Mo$_5$Ti$_4$Al [P4/mmm] / DFT (PBEsol) / calculated E$_{gap}$ 0.00 eV
Sn$_2$MgO$_3$ [P3m1] / evGW0@PBEsol / calculated E$_{gap}$ 2.31 eV
GaYSiGe [P4/mmm] / HISS+SOC / calculated E$_{gap}$ 0.00 eV
Al$_2$Pt$_2$Lu [P4/nmm] / r2SCAN meta-GGA / calculated E$_{gap}$ 0.00 eV
Ge [P4$_3$2$_1$2] / revPBE0 / calculated E$_{gap}$ 1.61 eV
SnBeLi$_2$Se$_4$ [I-4], at 1 gigapascals / HSE06 hybrid DFT / calculated E$_{gap}$ 2.93 eV
Al$_2$Ga$_2$SbAs$_3$ [P3m1] / HISS / calculated E$_{gap}$ 1.05 eV
Al$_6$VTa [Cmmm] / r2SCAN meta-GGA / calculated E$_{gap}$ 0.00 eV
SnGeO$_4$ [Cmmm] / HSE06@PBE / calculated E$_{gap}$ 2.86 eV
PdMn$_2$Cr [Fm-3m] / vdW-DF-C09 (remark: doubtful) / calculated E$_{gap}$ 0.00 eV
C$_{10}$H$_4$N$_2$S$_2$ [P2$_1$/c], +2% biaxial strain parallel to (010) / r2SCAN+D3(BJ) / calculated E$_{gap}$ 2.04 eV
CS$_2$ [P-3m1] / HSE12s / calculated E$_{gap}$ 0.00 eV
Hf5TaVC3 [P3m1], at 4.5 GPa / vdW-DF2 / calculated E$_{gap}$ 0.00 eV
In$_2$GeCl$_6$ [P-3m1] / HSE06 hybrid DFT / calculated E$_{gap}$ 2.01 eV
WTiIr2O8 [Cmm2], +1% biaxial strain in the (100) plane, other dimensions held / r2SCAN meta-GGA / calculated E$_{gap}$ 0.83 eV
TlVF6 [R-3] / HSE06 hybrid DFT / calculated E$_{gap}$ 2.88 eV
MgLaCa [I4mm] / WC / calculated E$_{gap}$ 0.00 eV
W$_3$NbSe$_6$Te$_2$ [P3m1] / rev-vdW-DF2 / calculated E$_{gap}$ 0.00 eV
Ge$_3$Sc$_2$Se$_3$Te$_3$ [R3m] / HSE06 hybrid DFT / calculated E$_{gap}$ 0.00 eV
WVB$_4$ [Pmmm], +1% [100] uniaxial strain / HSE06 hybrid DFT / calculated E$_{gap}$ 0.00 eV
Ru$_3$ZrN$_4$ [Cmmm] / TPSS / calculated E$_{gap}$ 0.00 eV
FeHf$_2$Si [Amm2] / HSE06 hybrid DFT / calculated E$_{gap}$ 0.00 eV
C$_6$H$_{11}$NO$_2$ [P-1], +0.5% [010] uniaxial strain / r2SCAN+D3(BJ) (remark: doubtful: a label or description may not fit the structure that was computed) / calculated E$_{gap}$ 5.35 eV
V2W7 [P-3m1] / HSE06 hybrid DFT / calculated E$_{gap}$ 0.00 eV
Mn$_3$P [I-4] / HSE06 hybrid DFT / calculated E$_{gap}$ 0.00 eV [experiment: band gap = 0 eV (a metal, no gap)]
HfO$_3$ [Cmcm], -1% biaxial strain parallel to (010) / MS0 / calculated E$_{gap}$ 3.93 eV
Cu$_4$Ge$_2$Se$_3$S$_3$ [Pm] / DFT-LDA / calculated E$_{gap}$ 0.00 eV
Mo$_2$ZrO$_8$ [P-3m1] / DFT-LDA / calculated E$_{gap}$ 3.01 eV
Rh$_7$Fe [I4/mmm] / DFT (PBEsol) / calculated E$_{gap}$ 0.00 eV
AgCu8 [P-31m], +1% uniaxial strain along [1-100], other dimensions held / TM / calculated E$_{gap}$ 0.00 eV
AlNi$_6$Se$_2$ [I4mm], in the Ni$_6$AlTe$_2$ lattice / DFT (PBEsol) / calculated E$_{gap}$ 0.00 eV
RuCa$_2$O$_4$ [Cmce], at 4 gigapascals / HSE06 hybrid DFT / calculated E$_{gap}$ 0.00 eV